formula, space group, system, lab value, theory, remark, result
La2Co2AlAs, "P4mm, no. 99", +1.5% equibiaxial strain in (001), -, DFT (PBE), -, magnetic moment per atom 0.2 μB/atom
KCl, Fm-3m, at 3 GPa, KCl (Fm-3m) at ambient pressure: volume 30.94 Å³/atom (diffraction), rev-vdW-DF2, -, atomic volume 27 Å^3/atom
Y2InGaO6, "R3, no. 146", in the unit cell of Sc2InGaO6, -, DFT (PBEsol), -, calculated direct band gap 4.279 eV
TiMoTe4, "C2/m, no. 12", -, -, DFT-LDA, doubtful: it includes the strain energy of another functional's geometry, E_form -0.4 eV per atom
Ge3SSeTe, P3m1, -, -, DFT (PBEsol), -, atomic volume 22 Å^3/atom
Sb2Te3, -, sheet, -, DFT (PBEsol), -, ionization energy 4.8 eV
Sc5InN6, "C2/m, no. 12", -1.6% equibiaxial strain in (001), -, DFT (PBE), -, longest center-to-vertex distance in the In coordination polyhedron 2.380 Å; strain perpendicular to the (001) plane 1.089 %
Ni3Au3Sn2, "R-3m, no. 166", "+1.5% biaxial strain in (11-20), no Poisson relaxation", -, DFT (PBEsol), -, density of states within about 0.2 eV of the Fermi energy 0.480 states/eV per atom; E_strained − E_unstrained 5.818 meV atom⁻¹; average in-plane stress (tensile positive) 3.699 GPa
LiLaPbP2, Pmmm, "+1.5% uniaxial strain along [100], other dimensions held", -, DFT (PBE), -, density of states within about 0.2 eV of the Fermi energy 0.304 states/eV per atom; E_strained − E_unstrained 1.660 meV atom⁻¹; uniaxial stress σ (positive in tension) 1.605 GPa
CuZr, "Cmcm, no. 63", -, -, DFT (PBE), doubtful: it includes the strain energy of another functional's geometry, E_form -0.1 eV per atom
HfZrO4, "P-4m2, no. 115", uniaxially strained by -3% along [001], -, DFT (PBEsol), -, calculated direct band gap 3.931 eV
Al5C3N, "P6_3/mmc, no. 194", uniaxially strained by +2% along [0001], -, DFT (PBEsol), -, lowest q = 0 optical phonon frequency ν_opt (minus sign if imaginary) 85.07 cm⁻¹; average electronic part of the relative permittivity 7.316; direction-averaged n(0) 2.705; refractive index difference n_e − n_o 0.193
RbNaCO3, P3m1, "-1.5% uniaxial strain along [0001], other dimensions held", -, HSE06@PBE, -, calculated energy band gap 4.8 eV
ScInN2, "R-3m, no. 166", -0.75% equibiaxial strain in (0001), -, PET-OMat-S+D3(BJ) (machine-learned potential), -, E_strained − E_unstrained 1.775 meV atom⁻¹; average in-plane stress (tensile positive) -3.181 GPa
Hf2ZrTiO8, "I-4, no. 82", -2.4% equibiaxial strain in (100), -, DFT (PBEsol), -, lattice parameter c 10.11 Å; mass per unit volume 8.249 g/cm3; average nearest-neighbor distance ⟨d_NN⟩ 1.958 Å; d_min(Ti–first shell) 1.829 Å; longest center-to-vertex distance in the Ti coordination polyhedron 1.873 Å; strain perpendicular to the (100) plane 1.600 %
BiRuO3, "R3c, no. 161", -, -, DFT (PBE), -, mass per unit volume 9.656 g/cm3; average nearest-neighbor distance ⟨d_NN⟩ 2.126 Å; unit-cell parameter a 5.786 Å; lattice parameter c 12.74 Å; average Ru-site bond length (6 nearest neighbors) 2.070 Å
Pb2Ge2C, "Cm, no. 8", -, -, DFT (PBE), -, atomic volume 24 Å^3/atom
TiO2-II, -, +1.6% axial strain along [001] at fixed cross-section, -, DFT (PBE), -, average nearest-neighbor distance ⟨d_NN⟩ 1.887 Å; d_min(Ti–first shell) 1.887 Å; longest center-to-vertex distance in the Ti coordination polyhedron 2.130 Å
Ca2CdZnSe4, "P4/mmm, no. 123", -, -, AM05, doubtful, density of states within about 0.2 eV of the Fermi energy 0.129 states/eV per atom
ZrPtSe4, -, sheet, -, PW91, -, ionization energy 5.6 eV
B1 ZnO, -, uniaxially strained by +1% along [110], "ZnO (P63mc): highest zone-centre phonon 552 cm⁻¹ (the silent B1 mode, at 10 K, by inelastic neutron scattering, on a single crystal)", SevenNet-l3i5+D3(BJ) (machine-learned potential), without LO-TO splitting, top zone-centre optical mode 236 cm⁻¹
WHfTe4, -, "sheet, both in-plane lattice constants changed by +0.5%", -, MACE-MPA-0 (machine-learned potential), -, E_strained − E_unstrained 0.386 meV atom⁻¹; mean in-plane 2D stress (positive = tensile) 0.317 N/m
Sn2Ge5Si, "I-42m, no. 121", "+2% biaxial strain in (001), no Poisson relaxation", -, DFT (PBEsol), -, E_strained − E_unstrained 8.188 meV atom⁻¹; average in-plane stress (tensile positive) 2.604 GPa
spinel NiIn2S4, -, -, -, SevenNet-0 (machine-learned potential), -, atomic volume 21 Å^3/atom
CdZnTe2, "Pmn2_1, no. 31", -, -, DFT (PBE), doubtful, static dielectric constant ε_0 12
Fe2SbTe, "P-6m2, no. 187", uniaxially strained by +1.6% along [0001], -, DFT (PBEsol), -, density of states within about 0.2 eV of the Fermi energy 0.828 states/eV per atom; mean magnitude of the group velocity on the Fermi surface 3.316 10⁵ m/s; spin polarization ratio near the Fermi energy -21.84 %; largest on-site spin moment 1.218 Bohr magnetons; E_strained − E_unstrained 2.635 meV atom⁻¹; uniaxial stress σ (positive in tension) 2.907 GPa
Na2ScBiSb, "P4/nmm, no. 129", +2.4% equibiaxial strain in (001), -, DFT (PBEsol), -, density of states within about 0.2 eV of the Fermi energy 0.905 states/eV per atom; average in-plane stress (tensile positive) 2.038 GPa
RuCo2Ni2Si10, I4mm, at 12 GPa, -, DFT (PBE), -, density of states within about 0.4 eV of the Fermi energy 0.260 states/eV per atom
KNaO8I2, "R-3m, no. 166", -, -, mBJ, -, electron band mass 1.03 mₑ
Sc2PBr2Cl, "Pmmm, no. 47", +2% equibiaxial strain in (010), -, PW91, -, density of states within about 0.2 eV of the Fermi energy 0.348 states/eV per atom
LiBiH6, R-3, -, -, PET-MAD-S 1.6 (machine-learned potential), -, atomic volume 11 Å^3/atom
ReMo3S8, "Imm2, no. 44", -, -, r2SCAN+rVV10, doubtful: it includes the strain energy of another functional's geometry, E_form -0.9 eV per atom